Compound & Symmetry & Case & Method & Remark & Theoretical band gap [eV] & experiment \\
\hline
Sb$_{2}$STe$_{2}$ & R3m & two-dimensional crystal, number of layers: 1 & PBE+D3(BJ) & - & 0.9 & - \\
ordered In$_{0.2}$Ga$_{0.4}$Al$_{0.4}$As$_{0.4}$P$_{0.6}$ & Cm & - & HSE06@PBE & - & 2.0 & - \\
SiGe & Cm & - & HSEsol & - & 1.1 & Si0.5Ge0.5 (alloy, amorphous): optical gap 1.43 eV (film, hydrogenated a-Si,Ge:H, about 50 at.% Ge, magnetron sputtered, Tauc plot) \\
ordered PbTe$_{0.25}$Se$_{0.75}$ & Pm$\bar{3}$m & - & GGA-PBEsol & doubtful: the gap is so narrow that the bands may be crossed or inverted & 0.0 & - \\
FeSi-type CoSi & - & (001) face, slab thickness = 11.0 Å & RPBE & - & 0.0 & - \\
Sn2SSe & P21/m & sheet, 2 layers & LAK & - & 1.1 & - \\
rock-salt CaTe & Fm-3m & - & HSE & - & 2.3 & optical gap 4.1 eV \\
hexagonal La$_{2}$O$_{3}$ & P$\bar{3}$m1 & (0001) face, slab thickness = 6.2 Å & HSE06@PBE & - & 5.4 & bulk La2O3 (P-3m1): band gap 5.4 eV \\